According to vdW-DF-cx, bcc Cs has a lattice constant a of 6.034 Å. Measurements on Cs (Im-3m) find a = 6.141 Å (cI2, 298 K).
According to MS2, AgBiBr$_{6}$Cs$_{2}$ double perovskite has a lattice constant a of 11.311 Å. Experimentally, AgBiBr6Cs2 (Fm-3m) has a = 11.271 Å (double perovskite).
At the revPBE level, HgCr2Se4 (Fd-3m) shows a lattice constant a of 10.987 Å. Experiment gives it a = 10.737 Å (cubic spinel, 300 K, X-ray diffraction).
At the RPBE level, cubic HgTe (F$\bar{4}$3m) shows a lattice constant a of 6.756 Å. As measured, it has a = 6.453 Å (zincblende, 300 K).
At the revPBE level, Bi3FeMo2O12 (C2/c) shows a lattice constant a of 17.235 Å, a lattice constant b of 12.157 Å, a lattice constant c of 5.391 Å and a cell angle β of 107.56 degrees.
According to BLYP, Th3P4-type La$_{3}$S$_{4}$ has a lattice constant a of 8.939 Å. In the lab, it shows a = 8.73 Å (diffraction).
At the SCAN level, Cu$_{2}$O$_{5}$S$_{2}$Sc$_{2}$Sr$_{3}$ (I4/mmm) shows a lattice constant a of 4.056 Å and a lattice constant c of 25.835 Å. As measured, it has a = 4.07, c = 26.02 Å (powder X-ray diffraction).
At the rev-vdW-DF2 level, AlNi$_{2}$Ta (Fm$\bar{3}$m) shows a lattice constant a of 5.954 Å. Measurements on it find a = 5.96 Å.